## GaAs₃O₉ [No. 9]
DFT (r2SCAN) results
r2SCAN gap without the coupling: 3.38 eV

## Li₄InSbO₆ [No. 5]
DFT (r2SCAN) results
r2SCAN gap without the coupling: 3.83 eV

## C₁₆H₁₀S₂ [No. 2]
DFT (r2SCAN) results
r2SCAN gap without the coupling: 2.97 eV

## RbNa₂TlBr₆ [No. 146]
DFT (r2SCAN) results
r2SCAN gap without the coupling: 2.02 eV

## C₁₀H₁₆Br₆In₂P₂ [No. 6]
DFT (r2SCAN) results
r2SCAN gap without the coupling: 3.84 eV

## AlS [No. 12]
DFT (r2SCAN) results
r2SCAN gap without the coupling: 1.68 eV

## ScSbO₄ [No. 15]
DFT (r2SCAN) results
r2SCAN gap without the coupling: 3.28 eV

## TlScS₂ [No. 166]
DFT (r2SCAN) results
r2SCAN gap without the coupling: 1.07 eV
experiment: TlScS2 (P63/mmc): band gap = 1.51 eV (optical)

## MgSb₂Se₄ [No. 36]
DFT (r2SCAN) results
r2SCAN gap without the coupling: 1.34 eV

## KLaGeS₄ [No. 4]
DFT (r2SCAN) results
r2SCAN gap without the coupling: 2.76 eV
experiment: band gap = 3.4 eV (monoclinic)

## LiBa2GaS4 [P21/m]
DFT (r2SCAN) results
r2SCAN gap without the coupling: 2.52 eV
experiment: band gap = 3.54 eV (diffuse reflectance)

## C₃H₆K₂N₁₀O₄ [No. 2]
DFT (r2SCAN) results
r2SCAN gap without the coupling: 3.10 eV

## Rb2CuScCl6 [Fm-3m]
DFT (r2SCAN) results
r2SCAN gap without the coupling: 2.08 eV

## C20H19Br [Pc]
DFT (r2SCAN) results
r2SCAN gap without the coupling: 3.11 eV

## Rb2Al2O(PO4)2 [P-1]
DFT (r2SCAN) results
r2SCAN gap without the coupling: 5.64 eV

## Sr3(SeO3)2I2 [C2]
DFT (r2SCAN) results
r2SCAN gap without the coupling: 4.44 eV

## C₁₂H₁₈NiO₄ [No. 2]
DFT (r2SCAN) results
r2SCAN gap without the coupling: 1.94 eV

## alpha-CsPbI₃ [No. 221]
DFT (r2SCAN) results
r2SCAN gap without the coupling: 1.60 eV

## Rb₂Ti₂O₅ [No. 12]
DFT (r2SCAN) results
r2SCAN gap without the coupling: 3.90 eV

## C₇H₁₂N₆ [No. 2]
DFT (r2SCAN) results
r2SCAN gap without the coupling: 2.65 eV

## C₁₀H₄Cl₂N₂S [No. 2]
DFT (r2SCAN) results
r2SCAN gap without the coupling: 1.61 eV

## ordered Cd₀.₆Zn₀.₄Te₀.₂Se₀.₈ [No. 44]
DFT (r2SCAN) results
r2SCAN gap without the coupling: 0.86 eV

## Cs₂Cu₂PdBr₆ [No. 12]
DFT (r2SCAN) results
r2SCAN gap without the coupling: 0.66 eV

## Ca₂PtO₄ [No. 65]
DFT (r2SCAN) results
r2SCAN gap without the coupling: 1.69 eV